{"formula": "TiSnS4", "sg": "P2/m, No. 10", "xc": "PBE+D3(BJ)", "mean spacing of neighbouring layers [angstrom]": 5.576}
{"formula": "In4Te2SeS", "case": "two-dimensional crystal", "xc": "DFT (PBE)", "CBM depth below vacuum [eV]": 4.39}
{"formula": "Ba2TiZrO6", "sg": "P4/mmm, No. 123", "xc": "DFT (PBEsol)", "volume per atom [Å³ per atom]": 13.7}
{"formula": "Si2SnGe", "sg": "Pmm2, No. 25", "case": "Al_Si center (next to 4 Sn), 1 in 12", "xc": "r2SCAN meta-GGA", "energy of substitution [eV]": 0.44}
{"formula": "AgPdAl2", "sg": "Fm-3m, No. 225", "xc": "DFT (PBE)", "electronic DOS in a window of about ±0.4 eV centered on the Fermi energy [states/eV per atom]": 0.212}
{"formula": "TiWCr2C2", "sg": "P4mm, No. 99", "xc": "DFT (PBEsol)", "electronic DOS in a window of about ±0.2 eV centered on the Fermi energy [states/eV per atom]": 0.603, "G_VRH [GPa]": 169.4, "Hill-averaged Young's modulus [GPa]": 425.6, "elastic tensor component C11 [GPa]": 506.5, "elastic tensor component C12 [GPa]": 238.5, "elastic tensor component C13 [GPa]": 151.2}
{"formula": "Mg2SiGeO6", "sg": "Cm, No. 8", "case": "F_i^{×} center, 30-atom cell, from the pure elements", "xc": "SevenNet-0 (machine-learned potential)", "formation energy [eV]": 0.10}
{"formula": "Ga4Al3InO12", "sg": "R3, No. 146", "xc": "DFT-LDA", "remark": "doubtful: it includes the strain energy of another functional's geometry", "ΔHf [eV per atom]": -2.62}
{"formula": "HfZrTiN3", "sg": "P3m1", "case": "neutral Zr-on-Hf antisite, 24-atom cell", "xc": "r2SCAN meta-GGA", "electronic DOS in a window of about ±0.4 eV centered on the Fermi energy [states/eV per atom]": 0.338}
{"formula": "Na4TiSnO6", "sg": "C2, No. 5", "xc": "PW91", "remark": "doubtful: it includes the strain energy of another functional's geometry", "ΔE_mix vs. C2/c Na2TiO3 and C2/c Na2SnO3 [meV per atom]": 21.59}
{"formula": "SrAgAs", "sg": "P63/mmc, No. 194", "case": "As_Ag^{×} center, 24-atom cell, from the pure elements", "xc": "DFT (PBEsol)", "formation energy [eV]": 0.64}
{"formula": "GeSiO4", "sg": "P-421m", "xc": "PET-OMAD-S (machine-learned potential)", "volume per atom [Å³ per atom]": 8.6}
{"formula": "gamma-Ge3N4", "sg": "Fd-3m", "xc": "DFT-LDA", "ΔHf [eV per atom]": -0.40, "measured": "Ge3N4 (phase not stated): formation enthalpy -15.1 kcal/mol (298 K)"}
{"formula": "Hf2VS6", "sg": "C2/m, No. 12", "case": "two-dimensional crystal, 1 layer", "xc": "MACE-MPA-0 (machine-learned potential)", "remark": "doubtful: it includes the strain energy of another functional's geometry", "ΔHf [eV per atom]": -1.30}
{"formula": "Ca2SeTe", "sg": "R3m", "case": "(11-20) surface, 9.5 Å film", "xc": "DFT (PBEsol)", "VBM depth below vacuum [eV]": 5.29}
{"formula": "Ga3Al3NAs5", "sg": "Pmm2, No. 25", "case": "V_Ga^{×} center (site 1 of 3), 24-atom cell, from the pure elements", "xc": "SevenNet-l3i5 (machine-learned potential)", "formation energy [eV]": 2.11}
{"formula": "Fe3Co", "sg": "Cmmm, No. 65", "xc": "DFT (PBEsol)", "net spin moment [μB per atom]": 2.22, "measured": "Fe0.75Co0.25 (alloy, Im-3m): saturation moment per atom 2.45 μB (magnetization)"}
{"formula": "MgZnO2", "sg": "P3m1, No. 156", "case": "V_Zn^{×} center, 36-atom cell", "xc": "DFT (PBEsol)", "M_tot per cell [Bohr magnetons]": 2, "maximum local spin moment [Bohr magnetons]": 0.240}
{"formula": "CoNiCdGe", "sg": "P4mm, No. 99", "xc": "MACE-MPA-0 (machine-learned potential)", "ΔHf [eV per atom]": -0.07}
{"formula": "AlPb", "sg": "C2/m, No. 12", "xc": "MACE-MPA-0 (machine-learned potential)", "volume per atom [Å³ per atom]": 25.3}
{"formula": "AuCuAl4", "sg": "I422, No. 97", "xc": "DFT (PBEsol)", "unit cell dimension a [angstrom]": 6.153, "c [angstrom]": 5.067, "mass density [g/cm^3]": 6.379, "nearest-neighbor distance averaged over all atoms [angstrom]": 2.614, "minimum interatomic distance [angstrom]": 2.533}
{"formula": "Sc4AlGaN6", "sg": "Cmmm, No. 65", "xc": "PET-OMat-S (machine-learned potential)", "bulk modulus K [GPa]": 194}
{"formula": "Ga2AlAs3", "sg": "Cc, No. 9", "xc": "MACE-MPA-0 (machine-learned potential)", "vt (polycrystal) [km/s]": 2.680, "ΘD (elastic) [K]": 310.6}
{"formula": "Co4Pd3", "sg": "C2/m, No. 12", "xc": "DFT (PBEsol)", "ΔHf [eV per atom]": 0.06}
{"formula": "dhcp cobalt (0001)", "case": "4.0 Å film", "xc": "DFT (PBEsol)", "net spin moment [μB per atom]": 1.69}
{"formula": "InAs (indium arsenide)", "case": "As_i^{×} center, 32-atom cell", "xc": "DFT (PBEsol)", "largest host-atom relaxation distance [angstrom]": 1.375}
{"formula": "ThFe4Al8", "sg": "C2/m, No. 12", "case": "V_Al^{×} center (14-fold site), 26-atom cell", "xc": "r2SCAN meta-GGA", "electronic DOS in a window of about ±0.4 eV centered on the Fermi energy [states/eV per atom]": 0.555, "spin polarization near the Fermi level [%]": -40.47, "M_tot per cell [Bohr magnetons]": 14.86, "maximum local spin moment [Bohr magnetons]": 2.217}
{"formula": "Zr3TiPt4Si4", "sg": "Pm, No. 6", "case": "Si_Pt^{×} center (site 1 of 4), 24-atom cell", "xc": "r2SCAN meta-GGA", "mean radial shift ⟨Δr⟩ of the defect's first neighbours (negative if inward) [angstrom]": -0.016, "largest host-atom relaxation distance [angstrom]": 0.194}
{"formula": "rhombohedral LaAlO3", "sg": "R-3c", "xc": "HSE06 hybrid DFT", "calculated maximum gap around the Fermi energy [eV]": 5.514, "calculated highest occupied to lowest unoccupied eigenvalue gap [eV]": 5.514, "measured": "band gap 5.6 eV (perovskite)"}
{"formula": "PtNiSi2", "case": "(010) film, about 12 Å thick (on the ordered crystal's own axes), with Co for the outermost Pt", "xc": "DFT (PBEsol)", "electronic DOS in a window of about ±0.2 eV centered on the Fermi energy [states/eV per atom]": 0.462}
{"formula": "Hf3NbO8", "sg": "I-42m, No. 121", "case": "V_O^{×} center (10-fold site), 24-atom cell, from the pure elements", "xc": "r2SCAN meta-GGA", "remark": "doubtful: it includes the strain energy of another functional's geometry", "formation energy [eV]": 6.22}
{"formula": "TaWMo3P5", "sg": "P3m1", "case": "B substituting for P (site 4 of 5), 1 in 20", "xc": "DFT-LDA", "unit cell dimension a [angstrom]": 3.190, "c [angstrom]": 15.92, "avg. dopant–NN distance (6 neighbors) [angstrom]": 2.377, "ΔV/V (per-atom volumes) [%]": -1.059}